{"compound": "HfZrC2", "space_group": "R-3m", "system": "neutral antisite zirconium on the hafnium sublattice, relative to the pure elements, supercell of 28 atoms", "method": "DFT-PBEsol", "E_form [eV]": 0.15}
{"compound": "Sn3SiO8", "space_group": "R-3", "method": "HSE06@PBE", "calculated largest eigenvalue gap in the neighborhood of the Fermi level [eV]": 2.584, "calculated highest occupied to lowest unoccupied eigenvalue gap [eV]": 2.584}
{"compound": "K5Cl3Br2", "space_group": "C2/m", "system": "(100) surface, d_slab = 13.3 Å", "method": "HSE06@PBE", "conduction band minimum below the vacuum level [eV]": 2.23}
{"compound": "CuMnO2", "space_group": "C2/m", "method": "DFT-PBEsol", "remark": "not the ground state", "lattice parameter a [Å]": 5.545, "b lattice parameter [Å]": 2.872, "unit-cell edge length c [Å]": 5.832, "experiment": "a = 5.592, b = 2.883, c = 5.892 Å (on the paper's own axes)"}
{"compound": "TlInBi2", "space_group": "Pmma", "system": "(100) surface, d_slab = 7.2 Å", "method": "DFT-r2SCAN", "remark": "doubtful", "electronic density of states near the Fermi level (within about 0.2 eV) [states/eV per atom]": 0.556}
{"compound": "NaCl-type LuS", "system": "(001) surface, d_slab = 8.0 Å", "method": "DFT-PBEsol", "electronic density of states near the Fermi level (within about 0.2 eV) [states/eV per atom]": 0.306}
{"compound": "RbAlO2", "space_group": "Pna21", "method": "DFT-PBE", "remark": "without LO-TO splitting", "highest-frequency Γ mode without LO–TO splitting [cm^-1]": 893}
{"compound": "GaAlO3", "space_group": "R32", "system": "neutral Ga vacancy, 40-atom cell", "method": "DFT-PBE", "cell spin magnetic moment [Bohr magnetons]": 2.998, "largest on-site spin moment [Bohr magnetons]": 0.406}
{"compound": "Ta2NbSi6", "space_group": "C222", "system": "(001) surface, d_slab = 6.6 Å", "method": "DFT-PBEsol", "mean nearest-neighbour (NN) spacing [Å]": 2.592, "film thickness measured between the outermost atomic centers [Å]": 4.510, "closest atom–atom distance [Å]": 2.544}
{"compound": "MoPtNi", "space_group": "Imm2", "system": "(100) surface, d_slab = 6.7 Å", "method": "DFT-PBE", "work function Φ [eV]": 4.43}
{"compound": "AlBN2", "space_group": "R3m", "system": "(11-20) surface, d_slab = 8.5 Å", "method": "PW91", "valence band maximum below the vacuum level [eV]": 5.02}
{"compound": "Pd5Pt3", "space_group": "I4/mmm", "method": "PET-OMat-S (machine-learned potential)", "Voigt–Reuss–Hill shear modulus [GPa]": 46.45, "E_VRH [GPa]": 129.1, "ω_max(Γ) of the simulation cell [cm^-1]": 221.0, "ΔE_mix vs. Fm-3m Pt and Fm-3m Pd [meV/atom]": -44.89, "ν (Hill average)": 0.389, "isotropic aggregate VP [km/s]": 4.116}
{"compound": "B20 CoGe", "space_group": "P213", "system": "(001) surface, 4.6 Å film", "method": "DFT-PBE", "mean nearest-neighbour (NN) spacing [Å]": 2.350, "film thickness measured between the outermost atomic centers [Å]": 3.052, "closest atom–atom distance [Å]": 2.321}
{"compound": "rock-salt LuSe", "space_group": "Fm-3m", "method": "PBE+D3", "formation energy per atom [eV per atom]": -1.61}
{"compound": "Ru3Pt", "space_group": "Imm2", "system": "(100) surface, 8.1 Å film", "method": "DFT (LDA)", "work function Φ [eV]": 4.92}
{"compound": "AgAl", "space_group": "P-6m2", "system": "(11-20) surface, d_slab = 4.4 Å", "method": "DFT-PBE", "remark": "doubtful", "electronic density of states near the Fermi level (within about 0.2 eV) [states/eV per atom]": 0.523}
{"compound": "beta-GaS", "system": "free-standing 2D crystal, 3 monolayers", "method": "DFT-r2SCAN", "conduction band minimum below the vacuum level [eV]": 3.90}
{"compound": "Sc2AlN3", "space_group": "P21/m", "system": "neutral antisite scandium on the aluminum sublattice, relative to the pure elements, supercell of 24 atoms", "method": "WC", "remark": "doubtful: it includes the strain energy of another functional's geometry", "E_form [eV]": -2.05}
{"compound": "PtHgSn", "space_group": "F-43m", "method": "PET-OMat-S (machine-learned potential)", "formation energy per atom [eV per atom]": -0.24}
{"compound": "hexagonal CsMgCl3", "space_group": "P63/mmc", "method": "DFT-HSE06", "calculated E_gap [eV]": 6.46, "experiment": "band gap 8.5 eV"}
{"compound": "HfZrO4", "space_group": "P21", "system": "neutral oxygen monovacancy (site 3 of 4), relative to the pure elements, supercell of 24 atoms", "method": "DFT-PBEsol", "E_form [eV]": 6.55}
{"compound": "MgO", "system": "(10-10) slab, thickness ≈ 12 Å, Zn substituted for the outermost Mg", "method": "DFT-PBEsol", "valence band maximum below the vacuum level [eV]": 5.84}
{"compound": "Ti4CN3", "space_group": "C2/m", "system": "(010) surface, d_slab = 4.5 Å", "method": "DFT-r2SCAN", "remark": "doubtful: it includes the strain energy of another functional's geometry", "surface energy σ [J m-2]": 3.35}
{"compound": "CsCl-type KI", "system": "(110) surface, d_slab = 12.3 Å", "method": "DFT-PBE", "surface energy σ [J m-2]": 0.12, "experiment": "KI (Fm-3m): surface energy 0.139 J/m² ((001) face, extrapolated to 0 K, cleavage or contact angle)"}
{"compound": "BaSe2", "space_group": "C2/c", "system": "(010) surface, d_slab = 12.0 Å", "method": "DFT-r2SCAN", "calculated E_gap [eV]": 0.95}
{"compound": "FePtNi4", "space_group": "P3m1", "method": "WC", "formation energy per atom [eV per atom]": 0.04}
{"compound": "CrMo", "space_group": "Pm-3m", "method": "DFT-r2SCAN", "remark": "doubtful", "electronic density of states near the Fermi level (within about 0.4 eV) [states/eV per atom]": 0.607, "Drude plasma energy ħω_p averaged over directions [eV]": 5.487, "directionally averaged resistivity–mean free path product [10⁻¹⁶ Ω m²]": 11.16}
{"compound": "ilmenite-type MgGeO3", "space_group": "R-3", "system": "(0001) surface, d_slab = 4.6 Å", "method": "DFT-PBE", "conduction band minimum below the vacuum level [eV]": 1.83}
{"compound": "In2Sb2Te5Se", "system": "free-standing 2D crystal", "method": "DFT-r2SCAN", "remark": "doubtful: it includes the strain energy of another functional's geometry", "mixing energy relative to isostructural InSbSe3 and InSbTe3 sheets [meV/atom]": 3.487}
{"compound": "In3N2As", "space_group": "Imm2", "method": "DFT (LDA)", "remark": "doubtful: it includes the strain energy of another functional's geometry", "formation energy per atom [eV per atom]": -0.18}
{"compound": "CdSnO3", "system": "(0001) slab, slab thickness of about 15 Å, indexed in the ordered cell, Cd atoms nearest the surface replaced with Sr", "method": "PBE+D3", "calculated E_gap [eV]": 1.76}
{"compound": "PtTe", "space_group": "R-3m", "system": "(10-11) surface, d_slab = 13.5 Å", "method": "DFT-PBE", "calculated E_gap [eV]": 0.00, "experiment": "bulk PtTe (R-3m): band gap 0 eV (a metal, no gap)"}